cubic Li5BiO (No. 216) (under an applied pressure of 8 GPa) was studied in DFT-PBEsol, where its electron effective mass equals 0.11 m_e. A 2D sheet of In2TeSe (in-plane uniaxial ε = +1%, ⊥ shortest lattice translation) was studied in SevenNet-l3i5 (machine-learned potential), where its energy relative to the unstrained cell equals 0.394 meV/atom and its uniaxial stress, positive in tension equals 0.329 N/m. In experiments on BaSnO3 (Pm-3m), the smallest direct gap is 3.1 eV (cubic perovskite, single crystal, optical transmission). cubic BaSnO3 (Pm-3m) (started as Pm-3m) was studied in HSE06@PBE, where its computed smallest direct gap equals 2.947 eV. Within PET-OMat-S (machine-learned potential), VSiCSn (R3m) (remark: doubtful: it includes the strain energy of another functional's geometry) is found to have a formation energy of 0.62 eV/atom. monoclinic TaNbSb2O10 (No. 6) (biaxially strained by +2.4% in the (001) plane) was studied in HSE06@PBE, where its computed smallest direct gap equals 2.717 eV. Ba3Zr2SnO9 (Cmmm) (at 10 GPa) was studied in DFT-PBE, where its electron effective mass equals 0.85 m_e. orthorhombic Fe3Co4Pt5 (No. 47) was studied in MACE-MPA-0 (machine-learned potential), where its bulk modulus equals 214 GPa. Within DFT-PBEsol, monoclinic ZrTaSe2Te2 (No. 10) is found to have a lowest optical phonon at the zone centre (negative if imaginary) of 81.88 cm⁻¹.